With r2SCAN meta-GGA, we obtain for SrYRu2Ge2 (P4mm, no. 99) a calculated band gap Eg of 0.00 eV.
With r²SCAN+SOC, we obtain for SrMgAg2Si2 (P-3m1, no. 164) a calculated band gap Eg of 0.00 eV.
With HSE06 hybrid DFT, we obtain for GaAl2As3 (P3m1) (+2% biaxial strain in the (10-10) plane, other dimensions held) a calculated band gap Eg of 1.69 eV.
With HSE06 hybrid DFT, we obtain for Ga4AlN5 (R3m) a calculated band gap Eg of 3.33 eV. Measurements on Al0.2Ga0.8N (alloy, P63mc) find a band gap of 3.81 eV (film, photoluminescence peak).
Calculations on TaWSe3Te (P3m1, no. 156) with PBEsol+SOC yield a calculated band gap Eg of 0.00 eV.
Calculations on BaNiCu (P-6m2) with GGA-PBEsol yield a calculated band gap Eg of 0.00 eV.
Calculations on Ga2PAs (P3m1, no. 156) (+1% biaxial strain in (0001), no Poisson relaxation) with GGA-PBEsol yield a calculated band gap Eg of 0.69 eV. Measurements on unstrained Ga2PAs (alloy, F-43m) find a band gap of 2.0 eV (300 K).
With r2SCAN meta-GGA, we obtain for alpha-GeSe (Pnma, no. 62) a calculated band gap Eg of 1.04 eV. In the lab, it shows a band gap of 1.2 eV (optical).
Calculations on NiAu4Ag (P4/mmm, no. 123) with r2SCAN meta-GGA yield a calculated band gap Eg of 0.00 eV.
With r2SCAN meta-GGA, we obtain for NaBaSF (P4/nmm) a calculated band gap Eg of 3.91 eV.
With GW (G0W0 from r²SCAN), we obtain for BaYSe2F (P4/mmm, no. 123) (biaxial ε∥ = -1%, (001) plane) a calculated band gap Eg of 2.99 eV.
With DFT-LDA, we obtain for Na3HgF6 (R3, no. 146) a calculated band gap Eg of 0.00 eV.
Calculations on Al3PSb2 (Pmm2) with GGA-PBEsol yield a calculated band gap Eg of 0.37 eV.
Calculations on TaAlSeCl4 (C2) with LMBJ yield a calculated band gap Eg of 1.12 eV.
Calculations on CoNiCu4 (P2/m, no. 10) with PBEsol+SOC yield a calculated band gap Eg of 0.00 eV.
Calculations on Cu2CrS4 (I-42m, no. 121) (at 4 gigapascals) with r2SCAN meta-GGA yield a calculated band gap Eg of 0.42 eV.
Calculations on ZrNi6Al (P4/mmm) (at 16 GPa) with TM yield a calculated band gap Eg of 0.00 eV.
With vdW-DF, we obtain for HfW2NbSi4 (Pmm2, no. 25) a calculated band gap Eg of 0.00 eV.
With DFT-LDA, we obtain for SnTaS3Se (P3m1, no. 156) a calculated band gap Eg of 0.00 eV.
With LDA+SOC, we obtain for TaNb2Mo3 (P4/mmm, no. 123) (lattice fixed to that of TaW2Mo3) a calculated band gap Eg of 0.00 eV.
Calculations on Au7Rh (Fm-3m, no. 225) with HSE06 hybrid DFT yield a calculated band gap Eg of 0.00 eV.
Calculations on SrMgZn2Ge2 (P-3m1, no. 164) (biaxial ε∥ = -1.6%, (0001) plane) with GGA-PBEsol yield a calculated band gap Eg of 0.00 eV.
Calculations on BaMg2As2 (Fddd, no. 70) with GGA-PBEsol yield a calculated band gap Eg of 0.76 eV.
Calculations on La2PtS (R-3m, no. 166) (lattice fixed to that of La2PtSe) with rMGGAC yield a calculated band gap Eg of 0.00 eV.